How well do first-principles methods describe Np3Te4 (I-43d)?

Lattice constant a. Measurements give 9.4 Å (Th3P4 type) and 9.405 Å (diffraction). Calculations give 9.133 Å with PBEsol.

Volume. Experiment gives 29.71 Å³/atom (diffraction). Calculations give 28.6 Å³/atom with MACE-MPA-0 (machine-learned potential), 30.1 Å³/atom with r2SCAN+rVV10, 26.45 Å³/atom with LDA, 30.65 Å³/atom with r2SCAN and 27.21 Å³/atom with PBEsol.